Crystal & Symmetry & System & experiment & Functional & Remark & Result \\
\hline
CdPb2STe2 & P-3m1 & - & - & PET-OMat-S (machine-learned potential) & - & elastic constant C44 16.00 GPa; Poisson's ratio (Hill average) 0.348; longitudinal speed of sound in a polycrystal 2.912 km/s; transverse speed of sound in a polycrystal 1.405 km/s; elastic Debye temperature 150.8 K \\
RhSrSi & P4/nmm & - & - & PBEsol+U & - & density of states within about 0.2 eV of the Fermi level 0.510 states/eV per atom \\
rock-salt VC & Fm-3m & - & shear modulus = 157 GPa (298 K), Young's modulus = 430 GPa (cubic) & DFT-PBEsol & - & density of states within about 0.4 eV of the Fermi level 0.546 states/eV per atom; shear modulus (Hill average) 227.3 GPa; Young's modulus (Hill average) 554.3 GPa; elastic constant C11 701.6 GPa; elastic constant C12 143.2 GPa; elastic constant C44 198.0 GPa \\
AlCa3N & Pm-3m & - & - & hybrid DFT (HSE06) & - & bulk modulus 53 GPa \\
Ga2AlBi3 & Pmm2 & - & - & PET-OMAD-S (machine-learned potential) & - & volume 31.8 Å³ per atom \\
Y2GaTe & R-3m & on the lattice of La2GaTe & - & DFT-PBEsol & - & calculated band gap 0.00 eV \\
LuNaS2 & R-3m & biaxial ε_∥ = +1.5%, (0001) plane & - & OFR2 & - & energy relative to the unstrained cell 3.898 meV/atom; mean in-plane stress, positive in tension 1.879 GPa \\
Zr2HfSc & P4/mmm & - & - & DFT-PBEsol & - & resistivity at 300 K 46.3 μΩ cm \\
LaMnSi3 & I4mm & - & - & PET-OMat-S (machine-learned potential) & - & volume 17.6 Å³ per atom \\
SrTiO3 & R-3 & +1.5% biaxial strain in the (10-10) plane & SrTiO3 (perovskite): band gap = 3.2 eV (n-type anode, band-gap light photon energy) & DFT (r2SCAN) & - & calculated band gap 4.05 eV \\
NbTeSe4 & C2/c & - & - & r2SCAN+D3(BJ) & - & formation energy -0.41 eV per atom \\
Ga3Rh & Pm-3m & - & Ga3Rh (P42/mnm): formation enthalpy = -179.6 kJ/mol (powder, high-temperature direct synthesis calorimetry) & DFT (r2SCAN) & - & formation energy -0.14 eV per atom \\
AlBNP & Pmc2_1 & biaxial ε_∥ = +3%, (001) plane & - & PET-OMat-S (machine-learned potential) & - & energy relative to the unstrained cell 19.64 meV/atom; mean in-plane stress, positive in tension 8.335 GPa \\
Ta6CN5 & R32 & - & - & hybrid DFT (HSE06) & - & formation energy -1.14 eV per atom \\
Ti2Ge & P63/mmc & - & - & PET-OMat-S (machine-learned potential) & - & formation energy -0.56 eV per atom \\
SnAgCuBaS3Se & P1 & - & - & DFT (r2SCAN) & - & mean electron effective mass 0.33 electron masses \\
Bi2SnSe2Te2 & R3m & - & - & vdW-DF2 & - & formation energy -0.30 eV per atom \\
WSn3S2Se3 & P3m1 & - & - & rVV10 & without LO-TO splitting & highest zone-center phonon frequency 330 cm⁻¹ \\
Cd5PbS6 & R3 & at the lattice parameters of PbCd5Se6 & - & AM05 & - & calculated smallest direct gap 1.469 eV \\
InNb4C2Se & P-6m2 & - & - & DFT (LDA) & - & density of states within about 0.2 eV of the Fermi level 0.428 states/eV per atom \\
Ag2BC2 & I4/mmm & - & - & DFT (r2SCAN) & - & lowest optical phonon at the zone centre (negative if imaginary) 39.07 cm⁻¹ \\
SnIn2SrO6 & R3 & - & - & DFT-PBEsol & - & volume 13.6 Å³ per atom \\
SnCdSeTe & Pmc21 & on the lattice of SnGeSeTe & - & hybrid DFT (HSE06) & - & calculated band gap 0.00 eV \\
SnLa3O & Pm-3m & - & - & DFT-PBEsol & - & Drude plasma energy (mean over directions) 4.799 eV; resistivity times mean free path, ρλ (mean over directions) 10.77 10⁻¹⁶ Ω m²; Poisson's ratio (Hill average) 0.283; longitudinal speed of sound in a polycrystal 4.209 km/s; transverse speed of sound in a polycrystal 2.316 km/s; elastic Debye temperature 263.4 K \\
SnLiRbCl6 & P312 & at a pressure of 2 GPa & - & DFT (r2SCAN) & - & static dielectric constant 5.4 \\
Pd2TiO6 & P-31m & - & - & vdW-DF-cx & - & formation energy -1.36 eV per atom \\
YWN3 & Cmcm & - & - & MS2 & doubtful: it includes the strain energy of another functional's geometry & formation energy -1.02 eV per atom \\
spinel SnZn2O4 & - & - & highest zone-centre phonon = 667 cm⁻¹ (inverse spinel, ceramic, 300 K, Raman spectroscopy) & DFT-PBEsol & without LO-TO splitting & highest zone-center phonon frequency 670 cm⁻¹ \\
InScY2N4 & P4mm & biaxial ε_∥ = -2%, (001) plane & - & DFT-PBEsol & - & volume 12.9 Å³ per atom \\
HfSnO3 & R3m & - & - & BLYP & without LO-TO splitting & highest zone-center phonon frequency 551 cm⁻¹ \\
RhTiLiGe & F-43m & at the lattice parameters of LiHfRhGe & - & hybrid DFT (HSE06) & - & calculated smallest direct gap 2.149 eV \\
Au2Hf & I4/mmm & - & - & SCAN+rVV10 & - & formation energy -0.79 eV per atom \\